- α-KHF2 in I4/mcm: B3LYP (remark: the highest of several in any direction) LO phonon frequency at Γ 1665 cm⁻¹
- sellaite (magnesium fluoride): PBE electronic contribution to the dielectric constant 2.01; vs measured: electronic permittivity 1.9 (rutile)
- SnGa₄Se₇ in Pc, monoclinic: r²SCAN+rVV10 computed VBM–CBM gap 2.14 eV; vs measured: band gap 2.55 eV
- Sn₃ZnCs₂Se₈ in P2₁2₁2₁, orthorhombic: LDA computed VBM–CBM gap 0.86 eV; vs measured: band gap 2.12 eV (orthorhombic)
- praseodymium hexaboride (PrB₆) in Pm-3m, cubic: PBE cell parameter a 4.144 angstrom; vs measured: a = 4.13 Å (cubic, X-ray diffraction)
- chromium gallium carbide (Cr₂GaC) in P6₃/mmc, hexagonal: HSEsol (remark: in its own antiferromagnetic order) net spin moment 0.00 Bohr magnetons per atom
- tantalum trichloride (TaCl₃) in C2/m, monoclinic: PBEsol volume per atom 24.4 Å^3/atom; vs measured: TaCl3 (Fd-3m): volume 41.17 Å³/atom (diffraction)
- potassium dimolybdate (K₂Mo₂O₇) in P-1, triclinic: r²SCAN total (electronic + ionic) dielectric constant 10.4; vs measured: static permittivity 7.5 (triclinic, ceramic, at microwave frequency)